DFT results

Task: estimate the r²SCAN+rVV10 result for orthorhombic HgIn$_2$SeS$_3$ (space group #46).
Answer: energy of formation -0.62 eV/atom

Q: What does r2SCAN give for Ca2Pt9B6 (space group R-3m)?
A: The energy of formation is -0.47 eV/atom.

Q: What does PBEsol+DMFT at 600 K with a fixed double counting, paramagnetic give for hexagonal Ti$_3$Cr$_3$SbAs$_2$ (space group #189) (double counting: fixed, kelvin: 600)?
A: The paramagnet's gap by DMFT is 0.0 eV, the mass enhancement by DMFT is 3.6, the electronic heat capacity coefficient γ by DMFT, per formula unit is 72.9 mJ/(mol K²), the lasting local moment by DMFT is 2.0 μB and the instantaneous local moment by DMFT is 2.78 μB.

Q: What does r²SCAN+rVV10 give for cubic K$_2$TeBr$_6$?
A: The energy of formation is -1.13 eV/atom.

Task: estimate the PBE result for rhombohedral K$_2$Ca(CO$_3$)$_2$ (space group #166).
Answer: energy of formation -2.02 eV/atom

Task: estimate the PBE result for tetragonal TiNb$_4$Al$_2$Si (space group #140).
Answer: calculated band gap 0.00 eV

Task: estimate the PBE linear response, mean field result for cubic Fe$_2$CoRh (space group #225) (transition: Curie).
Answer: mean-field Curie temperature by linear response 1797 K

Q: What does PBE give for hexagonal Ta$_5$Si$_3$C (space group #193)?
A: The net moment is 0.00 μB/atom.

Task: estimate the r2SCAN result for rhombohedral Mg$_2$AlSbO$_6$ (space group #146).
Answer: bulk modulus 173 GPa

Q: What does r2SCAN give for orthorhombic Na$_2$MnBi$_2$ (space group #72)?
A: The volume is 31.0 Å³/atom.

Q: What does r2SCAN give for hexagonal TmNiIn (space group #189)?
A: The volume is 19.2 Å³/atom.

Task: estimate the r2SCAN result for hexagonal ScAuAl (space group #189).
Answer: volume 18.4 Å³/atom

Q: What does r2SCAN give for tetragonal Pt$_3$Ga (space group #139)?
A: The volume is 15.1 Å³/atom.
Experiment gives Pt3Ga (P4/mbm) a volume of 14.76 Å³/atom (diffraction).

Task: estimate the r²SCAN+U fit to orders result for monoclinic Co$_3$Cr$_2$F$_{15}$ (space group #15).
Answer: magnon bandwidth by the fit to orders 67 meV, Curie-Weiss temperature by the fit to orders -402 K, magnon speed by the fit to orders 11.2 km/s and mean-field Néel temperature by the fit to orders 483 K

Q: What does DD-r²SCANH with spin-orbit coupling give for Rb2Ga2SeS3 (space group Cm)?
A: The excess of the least direct gap over the band gap by DD-r2SCANH is 0.00 eV.

Task: estimate the PBE result for CrF5OZr (space group Cmcm, #63).
Answer: net moment 0.00 μB/atom

Task: estimate the r2SCAN result for rhombohedral MnVS$_2$ (space group #166).
Answer: density 4.23 g/cm³, energy above competing phases 74 meV/atom and cohesive energy 4.60 eV/atom

Task: estimate the PBEsol result for tetragonal NiMn$_2$F$_6$ (space group #113).
Answer: density 4.28 g/cm³

Task: estimate the PBE result for triclinic InHfTaO$_6$ (space group #2).
Answer: energy of formation -2.68 eV/atom

Q: What does r2SCAN give for Ba3GeSi2O9 (space group P1)?
A: The volume is 17.4 Å³/atom.

Q: What does r2SCAN give for palmierite-type Ba$_3$(PO$_4$)$_2$?
A: The bulk modulus is 80 GPa.

Q: What does r²SCAN+rVV10 give for trigonal ScAlN$_2$ (space group #156)?
A: The volume is 11.2 Å³/atom.

Q: What does r²SCAN+D4 give for triclinic H$_3$IO$_2$ (space group #2)?
A: The strongest infrared line is 2765 cm⁻¹, the strength of the strongest infrared line is 3980 km/mol per formula unit, the strength per volume of all the infrared lines is 91.63 km/mol per Å³ and the highest vibration at Γ, without the longitudinal shift is 3697 cm⁻¹.

Task: estimate the r²SCANh result for tetragonal CdZnS$_2$ (space group #122).
Answer: calculated band gap 2.61 eV